Simulation summary

ZnGe5As2 (space group P-4m2); r²SCANh; formation energy -0.10 eV per atom
Cs2Si2Te5 (space group P213); r²SCAN+rVV10; formation energy -0.59 eV per atom
Hg-Tl-Pb compound Hg3Tl4Pb (space group Im-3m); r2SCAN; formation energy -0.01 eV per atom
HgGaGeSi4As3 (space group P1); r²SCAN+rVV10; formation energy -0.05 eV per atom
CsSrSbO3 (space group P3); r2SCAN; formation energy -2.16 eV per atom
SbTe (space group P-3m1); rev-vdW-DF2; formation energy -0.10 eV per atom
HfAl3 (hafnium trialuminide) (space group P4/mmm); r2SCAN; formation energy -0.43 eV per atom; vs measured: HfAl3 (I4/mmm): formation enthalpy = -148 kJ/mol (powder, 300 K, high-temperature direct drop calorimetry)
Ti4P3S (space group P-6m2); PBEsol; formation energy -1.30 eV per atom
La4PtCSe2 (space group R-3m); r2SCAN; formation energy -1.47 eV per atom
Sc2ThO4 (scandium thorium oxide) (space group Cmcm); r2SCAN; formation energy -3.42 eV per atom
PbPo (lead polonide) (space group P63/mmc); r²SCAN+rVV10; formation energy -0.30 eV per atom
ScZrN2 (scandium zirconium nitride) (space group R-3m); PBEsol; formation energy -2.02 eV per atom
SrRhAl4Si2 (space group R-3m); r2SCAN; formation energy -0.50 eV per atom
BaMo3S6 (barium molybdenum sulfide) (space group Amm2); r2SCAN; formation energy -1.08 eV per atom
Zn4Sb2Te3 (space group I41/amd); r²SCAN+rVV10; formation energy -0.36 eV per atom
Cu2SnSiS4 (space group P3121); r²SCANh; formation energy -0.53 eV per atom
zinc blende magnesium sulfide; r2SCAN; formation energy -1.65 eV per atom; vs measured: MgS (Fm-3m): formation enthalpy = -346 kJ/mol (298.15 K)
PdS2 (palladium disulfide) (space group P-3m1); HSE06+D3; formation energy -0.20 eV per atom; vs measured: PdS2 (Pbca): formation enthalpy = -19 kcal/mol, or -0.275 eV/atom
LaSm3O4Te2 (space group P4mm); HSE06; formation energy -3.12 eV per atom
In2AsP (space group Pna21); HSE06; formation energy -0.33 eV per atom
SbO2 (antimony tetroxide) (space group Pbcn); r²SCAN+rVV10; formation energy -1.30 eV per atom; vs measured: Sb2O4 (phase not stated): formation enthalpy = -895 kJ/mol (298 K)
Lu3ScSi4O14 (space group P2); HSE06; formation energy -3.34 eV per atom
Zr2SnGeTe2 (space group P4/nmm); r2SCAN; formation energy -0.81 eV per atom
scheelite-type strontium chromate; r2SCAN; formation energy -2.54 eV per atom; vs measured: SrCrO4 (monoclinic, P21/c): formation enthalpy = -1435 kJ/mol